How well do first-principles methods describe half-Heusler YPtBi?

Lattice constant a. Calculations give 6.603 Å with DFT (LDA), 6.649 Å with DFT-PBEsol, 6.705 Å with DFT-r2SCAN and 6.745 Å with DFT-PBE. Measurements give 6.65 Å (half-Heusler, powder X-ray diffraction), 6.651 Å (single crystal) and 6.64 Å (half-Heusler (MgAgAs type), single crystal, X-ray diffraction).

Debye temperature. Calculations give 238 K with r²SCAN+rVV10, 204 K with MACE-MPA-0 (machine-learned potential), 217.5 K with revPBE, 232.9 K with DFT-r2SCAN, 237.2 K with DFT (LDA), 231.6 K with DFT-PBEsol, 220.5 K with DFT-PBE, 206.7 K with BLYP, 224.4 K with PET-OMat-S (machine-learned potential) and 229.8 K with PET-OMAD-S (machine-learned potential). Measurements give 222 K (single crystal, calorimetric, relaxation calorimetry).